Computed values

ScSe2 [C2/m] was studied in r2SCAN, where its density equals 4.59 g/cc, its formation energy with respect to competing phases equals 58 meV/atom and its atomisation energy per atom equals 4.61 eV atom⁻¹.
NiZnAs [F-43m] was studied in r2SCAN, where its formation energy per atom equals -0.26 eV atom⁻¹.
Within HSE06, Zn3CdO4 [P-4m2, no. 115] is found to have an average volume per atom of 12.9 Å³ per atom.
Within Boltzmann equation in the hybrid HSE06, Be4SeO7 [P63mc] (temperature: 300) is found to have an average κL at 300 K (HSE06, BTE) of 56.56 W/mK, a κL along the lowest-κ direction at 300 K (HSE06, BTE) of 50.77 W/mK, a lattice thermal conductivity anisotropy ratio κ_max/κ_min at 300 K (BTE, HSE06) of 1.17, a mean frequency-normalised phonon linewidth at 300 K from HSE06 Boltzmann transport of 0.39 % and a relative coherence contribution to the lattice thermal conductivity at 300 K (BTE, HSE06) of 0.68 %.
Within r2SCAN+rVV10 with independent particles and HSE06's gap, at long wavelengths, Nb4BaLi2O8 [P21/m, no. 11] is found to have a zero-frequency birefringence at the independent-particle level of 0.775 and a static refractive index in the independent-particle approximation of 2.77.
The (111) surface of Co5Ge2B [I4/mcm] was studied in r2SCAN, where its workfunction equals 4.52 eV.
Within r2SCAN, Au2ZnGeS4 [P-4, no. 81] is found to have an average volume per atom of 29.0 Å³ per atom.
Within r2SCANh, Ta4TiZrO8N4 [P-1, no. 2] is found to have a static relative permittivity of 24.7.
Within self-consistent phonons (a learned potential corrected by r2SCAN, on DFT's structure as the potential relaxed it when warm), LiB12 [I-42m, no. 121] (temperature: 300) is found to have a lowest static mode wavenumber in the superlattice at 300 K from SCPH using an r2SCAN-corrected machine-learned force field of -84 1/cm, a static frequency of the softest cell-doubling mode at 300 K (SCPH, r2SCAN-corrected potential) of -23 1/cm, a static SCPH frequency of the lowest zone-center optical mode at 300 K using an r2SCAN-corrected MLIP of 99 1/cm, an anharmonicity score σ^A with quantum zero-point fluctuations at 300 K from SCPH using an r2SCAN-corrected machine-learned potential of 0.29, a mean atomic volume at 300 K by SCPH with an r²SCAN-corrected machine-learned force field of 7.79 Å³ per atom and an anharmonicity measure σ^A at 300 K without zero-point motion (SCPH, r2SCAN-corrected potential) of 0.30.
Within phonons alone in r2SCAN, at 300 K, Be2Cu3Y [P6/mmm, no. 191] (spin-orbit: if heavy) is found to have a resistivity due to phonon scattering at 300 K, calculated with the r2SCAN functional and any correction for spin-orbit interaction of 16.67 μΩ cm and an electron mean free path λ at 300 K (r2SCAN, with any SOC correction) of 5.5 nm.
In experiments on AuBr (P42/ncm), the volume is 28.02 Å³/atom (diffraction). Within HSEsol, P-AuBr is found to have an average volume per atom of 29.1 Å³ per atom.
In experiments on Y2Si2O7 (γ, P21/c), the bulk modulus is 112 GPa (ceramic). beta-Y2Si2O7 was studied in r2SCAN, where its bulk modulus B0 equals 148 GPa.